Within HLE17, trigonal HfS2Se4Zr2 in P3m1, No. 156 ((0001)-plane biaxial strain: -0.75%) is found to have a computed direct band gap of 1.079 eV.

Within LDA, trigonal CdLi2STe in P3m1, No. 156 ((0001)-plane biaxial strain: +3%) is found to have a computed direct band gap of 1.419 eV.

monoclinic wolframite NbO4Sc was studied in GW (G0W0@r²SCAN), where its computed direct band gap equals 5.310 eV. Measurements on it find a band gap of 4.8 eV (monoclinic wolframite-type, powder, UV-vis diffuse reflectance).

Within r²SCAN+D3(BJ), orthorhombic B3GaN4 in Imm2, No. 44 is found to have a computed direct band gap of 2.574 eV.

Within HSE06+D3(BJ), triclinic C2H5NO2 in P1, No. 1 (at a pressure of 4 GPa) is found to have a computed direct band gap of 6.965 eV.

Within DD-PBE0, tetragonal AuCs5O2Se in P4/mmm, No. 123 is found to have a computed direct band gap of 3.230 eV.

Ga6Al2Se5S3 in P3m1 (at 4 GPa) was studied in rev-vdW-DF2, where its computed direct band gap equals 1.347 eV.

Within GW (G0W0@r²SCAN), 3R-CuO2Sc ((0001)-plane biaxial strain: +1.5%) is found to have a computed direct band gap of 3.449 eV. Measurements on unstrained CuO2Sc (3-layer polytype, R-3m) find an optical gap of 3.88 eV (powder, UV-vis absorption spectra).

hexagonal BP in P63/mmc, No. 194 ((0001)-plane biaxial strain: -0.75%) was studied in r²SCAN+rVV10, where its computed direct band gap equals 0.991 eV. In experiments on BP (F-43m), the smallest direct gap is 4.25 eV (film, photo- and electroreflectance).

rhombohedral CdHg2S5Zn2 in R3m, No. 160 (at a pressure of 4 GPa) was studied in HSE06, where its computed direct band gap equals 1.347 eV and its direction-averaged hole mass mh (harmonic mean) equals 0.387 mₑ.

thortveitite (O7Sc2Si2) was studied in PBEsol, where its computed direct band gap equals 4.572 eV.

tetragonal Cu2MgSe4Ti in I-4, No. 82 was studied in HSE06, where its computed direct band gap equals 2.284 eV.

Within HSE06, monoclinic CdPb3SeTe3 in Cm, No. 8 (+3% biaxial strain in (001), no Poisson relaxation) is found to have a computed direct band gap of 1.325 eV.

monoclinic Ga2Hf2O7 in C2/m, No. 12 was studied in GW (G0W0@HSE06), where its computed direct band gap equals 4.991 eV.

Within r2SCAN, monoclinic Cl in P21/c, No. 14 is found to have a computed direct band gap of 2.496 eV.

Within EV93, FeSi-type RuSi (+0.8% [110] uniaxial strain) is found to have a computed direct band gap of 0.373 eV. When unstrained RuSi (P213) is measured, the band gap is 0.26 eV (electrical transport).

hexagonal MoSe6W2 in P-6m2, No. 187 ((0001)-plane biaxial strain: -1.5%) was studied in sX-LDA, where its computed direct band gap equals 1.764 eV.

trigonal AlGa3Se3Te in P3m1, No. 156 ((0001)-plane biaxial strain: +0.5%) was studied in HSE06+D3, where its computed direct band gap equals 1.318 eV, its strain-induced change in total energy equals 0.384 meV per atom and its ⟨σ∥⟩ (tension positive) equals 0.536 GPa.

Within HSE06+D3, monoclinic Br4C in C2/c, No. 15 (at a pressure of 8 GPa) is found to have a computed direct band gap of 3.842 eV.

Within HSE06, monoclinic La2NbO8Ta in C2, No. 5 is found to have a computed direct band gap of 5.625 eV.

Within HSE06, rhombohedral Ba2BiO6Sb ((0001)-plane biaxial strain: +1%) is found to have a computed direct band gap of 3.954 eV, a median of the optical transition energies of 8.933 eV, a strain-induced change in total energy of 2.033 meV per atom and a ⟨σ∥⟩ (tension positive) of 2.278 GPa.

rhombohedral Mg3S8V2 in R-3m, No. 166 was studied in Hartree-Fock, where its computed direct band gap equals 7.259 eV.

Within WC, trigonal Na2Nb2OSe3 in P3m1, No. 156 is found to have a computed direct band gap of 1.098 eV.

Within HSE06, TiHf2S3Se3 in R3 is found to have a computed direct band gap of 1.578 eV and a direction-averaged hole mass mh (harmonic mean) of 0.275 mₑ.